We ran DFT (PBEsol) on WSi2 (tungsten disilicide) [Fddd, No. 70] and found that its mean atomic volume is 13.3 A^3/atom. Experiment gives WSi2 (I4/mmm) a volume of 13.48 Å³/atom (diffraction).

When ordered InAs0.25Sb0.75 [Pmm2, No. 25] (under biaxial strain of +1% in the (001) plane) is calculated with HSE06 hybrid DFT, the mean atomic volume is 33.6 A^3/atom.